Simulation summary

Formula & Symmetry & observed & Method & Result \\
\hline
EuOBr & R-3m & EuOBr (P4/nmm): volume = 20.57 Å³/atom (diffraction) & PBEsol & volume 21.7 Å³ per atom \\
Ru$_{7}$Al & I4/mmm & - & LDA & density of states within about 0.2 eV of the Fermi level 1.117 states/eV per atom \\